compound	symmetry	system	method	remark	result	expt.
Al3B4N6As	R3m, no. 160	+1.6% equibiaxial strain in (0001), other strain components zero	r2SCAN meta-GGA	doubtful: a label or description may not fit the structure that was computed	largest As–ligand distance in the first coordination shell 1.954 Å	-
YMnC2	Cmcm	spins 90° spiral	r2SCAN meta-GGA	doubtful	energy relative to the ferromagnetically initialized state 110.6 meV per Mn atom	-
ScTiRu	Pmmm	-	DFT (PBEsol)	-	density of states N(E) averaged over approximately E_F ± 0.4 eV 0.906 states/eV per atom	-
MgCoSn	P4/nmm, no. 129	-	PET-OMat-S (machine-learned potential)	-	elastic stiffness c44 19.49 GPa; VRH Poisson's ratio 0.306	-
MnP-type ZrTe	Pnma, no. 62	external pressure of 1 GPa	r2SCAN meta-GGA	-	volume 24.5 Å³ per atom	ZrTe (Pnma) at ambient pressure: volume = 24.20 Å³/atom (293 K, diffraction)
Sr2Pd4As3Bi	P-4m2	-	PET-MAD-S 1.6 (machine-learned potential)	-	bulk elastic modulus 87 GPa	-
LuInSc2Tl4Se8	C2/m, no. 12	external pressure of 1 GPa	DFT (PBEsol)	-	reflectance R at λ = 589 nm 39.30 %; index of refraction at 589 nm 4.256; Im(ñ) at 589 nm 0.648; index of refraction at 193 nm 1.039; Im(ñ) at 193 nm 2.051	-
Y5Cu4Al	P4/mmm	on the lattice of Sc5Cu4Al	HSE06 hybrid DFT	-	density of states N(E) averaged over approximately E_F ± 0.2 eV 0.369 states/eV per atom	-
BaTi2ZrO6	P4/mmm	-	DFT (PBEsol)	-	volume 11.7 Å³ per atom	-
quaternary Heusler CrFeCoGe	F-43m	-	PBEsol+SOC	-	net spin moment 0.75 Bohr magnetons per atom	saturation moment per atom = 0.7625 μB (polycrystal, 1.8 K, VSM)
MnRh2Ge4	P4/mmm, no. 123	-	r2SCAN meta-GGA	-	volume 14.8 Å³ per atom	-
Ta3SnSi	Cmmm, no. 65	-	HSE06 hybrid DFT	doubtful	density of states N(E) averaged over approximately E_F ± 0.2 eV 0.372 states/eV per atom	-